{"formula": "Pd3PtGa4", "sg": "R3", "xc": "r2SCAN meta-GGA", "density [g/cm³]": 11.13, "energy above competing phases [meV/atom]": -4, "cohesive energy [eV/atom]": 4.33, "states at Fermi level [per eV per atom]": 0.24}
{"formula": "ThNi5", "sg": "P6/mmm", "experiment": "formation enthalpy -209 kJ/mol, or -0.361 eV per atom (give or take 0.02, by direct synthesis calorimetry)", "xc": "r2SCAN meta-GGA", "energy of formation [eV per atom]": -0.36}